DFT results

| Compound | Space group | Case | Functional | Remark | Result | experiment |
|---|---|---|---|---|---|---|
| tetragonal Zr4CoNi | I422, tetragonal | - | DFT (PBEsol) | - | volume 17.6 Å³ per atom | - |
| monoclinic SrSn5Te6 | C2/m, monoclinic | - | r2SCAN+rVV10 | - | mean electron mass 0.14 electron masses | - |
| rhombohedral Sb2Se2Te | R3m, rhombohedral | point defect Au(Sb) (next to 6 Se), 1 in 14 | DFT-LDA | doubtful: it includes the strain energy of another functional's geometry | substitution energy 1.39 eV | - |
| monoclinic Mg2ZnAl3Sb3Te3 | Cm, monoclinic | - | WC | - | mean electron mass 0.10 electron masses | - |
| hexagonal magnesium boronitride | - | vanadium substitutional on magnesium (3-fold site), 1 in 24 | DFT (PBEsol) | doubtful: the moment doesn't fit the electron count, so bands are partly filled on this k-mesh | net spin moment of the cell 2.867 μB; largest spin moment on one atom 1.680 μB | - |
| marcasite-type cobalt diselenide | - | - | BEEF-vdW | - | volume 17.7 Å³ per atom | CoSe2 (Pa-3): volume 16.76 Å³/atom (diffraction) |
| BaHfAs2 | R-3m | - | r2SCAN+SOC | - | density of states within about 0.4 eV of the Fermi level 0.149 states/eV per atom | - |
| Zr2TiPdTe8 | Pm | sheet, 1 layer | optB88-vdW | - | density of states within about 0.2 eV of the Fermi level 0.318 states/eV per atom | - |